First-principles data

We ran hybrid DFT (HSE06) on orthorhombic Nb3Mo3NiAl in Pmm2 and found that its density of states within about 0.2 eV of the Fermi level is 0.849 states/eV per atom. When rhombohedral SbInF6 in R-3 is calculated with DFT-PBEsol, the bulk modulus is 8 GPa. When monoclinic Na2YSbTe4 in P2/m is calculated with evGW0@r2SCAN, the theoretical smallest direct gap is 1.927 eV. When cubic VNi in Pm-3m is calculated with hybrid DFT (HSE06) (remark: doubtful), the formation energy is -0.21 eV/atom. When trigonal MgCd2Zn5S8 in P3m1 is calculated with PET-OMat-S+D3(BJ) (machine-learned potential), the shear modulus (Hill average) is 25.00 GPa, the Young's modulus (Hill average) is 66.87 GPa, the elastic constant C11 is 101.3 GPa, the elastic constant C12 is 52.97 GPa, the elastic constant C13 is 45.24 GPa and the elastic constant C33 is 128.0 GPa. Experimentally, FeC2N2S2 (C2/m) has a band gap of 3.2 eV (powder, diffuse reflectance). We ran hybrid DFT (HSE06) on monoclinic FeC2N2S2 in C2/m (remark: not the ground state) and found that its theoretical band gap is 2.57 eV. When tetragonal SrLaRu2Sn2 in P4mm is calculated with DFT-PBEsol, the elastic constant C33 is 76.67 GPa, the elastic constant C44 is 15.16 GPa, the Drude plasma energy (mean over directions) is 2.246 eV, the Drude plasma energy (in the basal plane) is 2.262 eV, the Drude plasma energy (along c) is 2.213 eV and the resistivity times mean free path, ρλ (mean over directions) is 23.07 10⁻¹⁶ Ω m². When rhombohedral Mg5ZnO6 in R32 (biaxial ε∥ = +0.5%, (0001) plane) is calculated with hybrid DFT (HSE06), the theoretical band gap is 4.35 eV. When AgLaCoAl2 in P4/mmm (on the lattice of MgLaCoAl2) is calculated with PBEsol+SOC, the density of states within about 0.2 eV of the Fermi level is 0.686 states/eV per atom and the largest spin moment on one atom is 0.000 μB. When tetragonal MoPtAl2 in P4/mmm (biaxial ε∥ = -3%, (001) plane) is calculated with hybrid DFT (HSE06), the lowest optical phonon at the zone centre (negative if imaginary) is 87.23 cm⁻¹. When cubic LaYPd2 in Fm-3m is calculated with DFT (r2SCAN), the density of states within about 0.2 eV of the Fermi level is 0.639 states/eV per atom, the mean Fermi velocity is 6.036 10⁵ m/s, the Drude plasma energy (mean over directions) is 5.439 eV and the resistivity times mean free path, ρλ (mean over directions) is 10.81 10⁻¹⁶ Ω m². We ran hybrid DFT (HSE06) on CdScSe2 in P4/mmm and found that its density of states within about 0.2 eV of the Fermi level is 0.379 states/eV per atom and its mean Fermi velocity is 6.897 10⁵ m/s. In the lab, KAlO2 (Pbca) shows a volume of 14.35 Å³/atom (300 K, diffraction). We ran TM on orthorhombic KAlO2 (potassium metaaluminate) in Pna21 and found that its volume is 14.5 Å³/atom. We ran DFT-PBEsol on tetragonal BaMgAl3 in I-4m2 (under uniaxial strain of +2% in the [100] direction) (remark: without LO-TO splitting) and found that its highest zone-center phonon frequency is 320 cm-1. We ran DFT (LDA) on rhombohedral Sr2HgI4 in R-3m (constrained to the Ca2HgI4 lattice) (remark: without LO-TO splitting) and found that its highest zone-center phonon frequency is 190 cm-1. We ran vdW-DF-cx on Ni2CuIn in P4/mmm and found that its volume is 13.1 Å³/atom. When WCu2In in P4/mmm is calculated with DFT-PBEsol, the resistivity times mean free path, ρλ (mean over directions) is 12.46 10⁻¹⁶ Ω m², the resistivity times mean free path, ρλ (in the basal plane) is 12.01 10⁻¹⁶ Ω m², the resistivity times mean free path, ρλ (along c) is 13.46 10⁻¹⁶ Ω m², the Poisson's ratio (Hill average) is 0.340, the longitudinal speed of sound in a polycrystal is 4.434 km/s and the transverse speed of sound in a polycrystal is 2.185 km/s. We ran B3LYP on rhombohedral RaSrSTe in R3m (ε = +3% along [0001], all other strain components zero) and found that its theoretical smallest direct gap is 3.348 eV. When monoclinic K2CaSn2S4 in C2/m (biaxial ε∥ = +1.2%, (100) plane) is calculated with DFT (r2SCAN) (remark: without LO-TO splitting), the highest zone-center phonon frequency is 316 cm-1. As measured, unstrained ZrN (Fm-3m) has an electron–phonon coupling constant of 0.67. As measured, unstrained ZrN (cubic (A1), Fm-3m) has a resistivity of 13.6 μΩ cm. As measured, unstrained ZrN (fcc, Fm-3m) has a resistivity of 21 μΩ cm. We ran DFT (r2SCAN) on B1 zirconium(III) nitride (under uniaxial strain of +1.5% in the [111] direction) and found that its resistivity from phonons at 300 K (in the basal plane) is 15.12 μΩ cm, its resistivity from phonons at 300 K (along c) is 15.16 μΩ cm, its electron-phonon coupling constant λ is 0.853 and its electrons' mean free path at 300 K is 4.656 nm. We ran rMS-RPBEl on tetragonal Cs2MgPbTe4 in I-42m and found that its volume is 45.1 Å³/atom. Experimentally, ZnTe (P63mc) has a band gap of 2.3 eV (nanostructure, micro-photoluminescence of single nanowires at room temperature). We ran DD-RSH-CAM on wurtzite zinc telluride in P63mc (ε = +4.5% along [0001], all other strain components zero) and found that its theoretical smallest direct gap is 2.057 eV. When rhombohedral MgSrPdAg in R3m is calculated with DFT-PBEsol, the density of states within about 0.2 eV of the Fermi level is 0.371 states/eV per atom, the mean Fermi velocity is 7.632 10⁵ m/s, the shear modulus (Hill average) is 23.29 GPa, the Young's modulus (Hill average) is 59.34 GPa, the elastic constant C11 is 93.19 GPa and the elastic constant C12 is 37.55 GPa. We ran DFT-PBEsol on rhombohedral Zn3Al in R-3m (constrained to the Au3Al lattice) and found that its Drude plasma energy (mean over directions) is 9.891 eV, its Drude plasma energy (in the basal plane) is 10.47 eV, its Drude plasma energy (along c) is 8.615 eV, its resistivity times mean free path, ρλ (mean over directions) is 7.062 10⁻¹⁶ Ω m², its resistivity times mean free path, ρλ (in the basal plane) is 6.469 10⁻¹⁶ Ω m² and its resistivity times mean free path, ρλ (along c) is 8.649 10⁻¹⁶ Ω m².